* fluorite cadmium difluoride: r²SCANh stiffness matrix element C33 195 GPa, stiffness matrix element C44 24.7 GPa, stiffness matrix element C66 24.7 GPa [lab value: C44 22 GPa (fluorite, single crystal, 295 K)]
* monoclinic nickel tungsten oxide (P2/c, #13): PBE0 (remark: without LO-TO splitting) maximum zone-center phonon frequency (no LO-TO splitting) 917 cm⁻¹ [lab value: highest zone-centre phonon 890 cm⁻¹ (wolframite, monoclinic P2/c, powder, Raman spectroscopy)]
* cubic Sn7Ru3 (Im-3m, #229): optB88-vdW V/N 21 Å^3/atom [lab value: volume 20.46 Å³/atom (293 K, diffraction)]
* bcc elemental chromium: optB88-vdW lattice parameter a 2.856 angstrom [lab value: a = 2.885 Å (bcc, 293 K)]
* orthorhombic In2La2BaS7 (Pbam, #55): rev-vdW-DF2 V/N 24 Å^3/atom
* tetragonal uranium diarsenide (P4/nmm, #129): DFT-PBE (remark: in its own antiferromagnetic order) net spin moment 0.0 Bohr magnetons per atom
* cubic caesium silver bismuth bromide (Fm-3m, #225): HSE06+D3 V/N 35 Å^3/atom
* half-Heusler HfNiSn (F-43m): r²SCAN0 calculated band gap 1.2 eV [lab value: band gap 0.49 eV (roughly, above 200 K, from the activation of conduction, on a single crystal)]
* chalcopyrite CGSe: DFT-PBE stiffness matrix element C33 84.1 GPa, stiffness matrix element C44 39.1 GPa, stiffness matrix element C66 39.6 GPa
* B2 RuTi: r²SCAN-L lattice parameter a 3.076 angstrom [lab value: a = 3.067 Å (B2)]
* ceria (CeO2) (Fm-3m): LAK orientation-averaged shear modulus G 68.0 GPa, isotropic Young's modulus 181 GPa, effective isotropic Poisson ratio 0.332, stiffness matrix element C11 347 GPa, stiffness matrix element C12 95.7 GPa, stiffness matrix element C13 95.7 GPa [lab value: shear modulus 82.7 GPa (cubic fluorite, ceramic, ultrasonic shear sound speed and XRD density), Young's modulus 215 GPa (polycrystal, nanoindentation), Poisson's ratio 0.311 (cubic), C11 403 GPa (Brillouin scattering), C12 105 GPa (Brillouin scattering)]
* perovskite potassium zinc trifluoride: LAK lattice parameter a 4.055 angstrom [lab value: a = 4.06 Å (perovskite, cubic or pseudocubic cell)]
* MnP-type platinum monogermanide: HSE06, corrected for spin-orbit coupling E_form -0.5 eV/atom [lab value: formation enthalpy -90.79 kJ/mol (direct synthesis calorimetry)]
* SrCu2O2 (I41/amd): HSE06+D3 calculated band gap 3.0 eV [lab value: band gap 3.3 eV]
* 3R-copper aluminum dioxide: DFT-PBEsol static εr 10 [lab value: static permittivity 9.3 (single crystal, in the basal plane, infrared reflectance and fringe fit)]
* w-aluminium nitride: AM05 stiffness matrix element C33 352 GPa, stiffness matrix element C44 112 GPa, stiffness matrix element C66 122 GPa [lab value: C33 395 GPa (wurtzite), C44 125 GPa (wurtzite, 298 K), C66 131 GPa (single crystal, ultrasonic pulse-echo)]
* tetragonal Cd12Ge17B8O58 (P-4, #81): DFT-r2SCAN E_form -1.9 eV/atom
* hexagonal beryllium aluminium silicate (P6/mcc, #192): MS2 stiffness matrix element C33 288 GPa, stiffness matrix element C44 64.1 GPa, stiffness matrix element C66 88.6 GPa [lab value: C33 283.4 GPa (hexagonal, single crystal, 298 K), C44 67.7 GPa (beryl), C66 86.6 GPa (beryl, single crystal, bending and twisting rods)]
* orthorhombic VAgCs2S4 (Fddd, #70): revPBE lattice parameter a 5.953 angstrom, lattice constant b 14.802 angstrom, c-axis length 25.759 angstrom [lab value: a = 5.846, b = 13.943, c = 24.241 Å (diffraction, on the paper's own axes)]
* orthorhombic TaTlS3 (Pnma, #62), r2SCAN-optimized structure: B3LYP calculated direct band gap 1.58 eV [lab value: band gap 0.78 eV (chain structure of edge-sharing double octahedra, powder, optical measurement)]
* CaB4O7 (P21/c): PBE0 calculated direct band gap 8.26 eV
* Ir3Ge7-type trimolybdenum heptaantimonide: RPBE net spin moment 0.0 Bohr magnetons per atom
* monoclinic Tl2TeI6 (P2_1/c, #14): PBE0 E_form -0.4 eV/atom
* H-phase Ti2CS: vdW-DF3-opt2 V/N 12 Å^3/atom [lab value: volume 12.49 Å³/atom (diffraction)]
* cubic Laves phase Ir2Nd: DFT-PBEsol lattice parameter a 7.591 angstrom [lab value: a = 7.605 Å (C15 Cu2Mg type)]
* orthorhombic Ga2Na2GeS6 (Fdd2, #43): DFT-r2SCAN E_form -1.0 eV/atom
* rocksalt caesium fluoride: PBE0 V/N 28 Å^3/atom [lab value: volume 27.11 Å³/atom (diffraction)]
* α-quartz germanium(IV) oxide (P3_121, #152): optB88-vdW lattice parameter a 4.969 angstrom, c-axis length 5.720 angstrom [lab value: a = 4.987, c = 5.652 Å (α-quartz type, 299 K)]
* monoclinic samarium orthoniobate (C2/c, #15): DFT-PBE static εr 20 [lab value: static permittivity 17.3 (polycrystal, 95.6% dense, Hakki-Coleman microwave resonator)]
* triclinic dipotassium tetraborate (P-1, #2): SCAN E_form -2.6 eV/atom [lab value: K2B4O7 (phase not stated): formation enthalpy -3326.3 kJ/mol (298 K)]
* chalcopyrite silver indium ditelluride: r²SCAN+D3 E_form -0.3 eV/atom [lab value: formation enthalpy -115.1 kJ/mol (powder, 298 K, solid-state EMF at 420-489 K)]
* monoclinic EuKSiS4 (P2_1, #4): r²SCAN+D3 lattice parameter a 6.516 angstrom, lattice constant b 6.639 angstrom, c-axis length 8.465 angstrom, β 107.73 °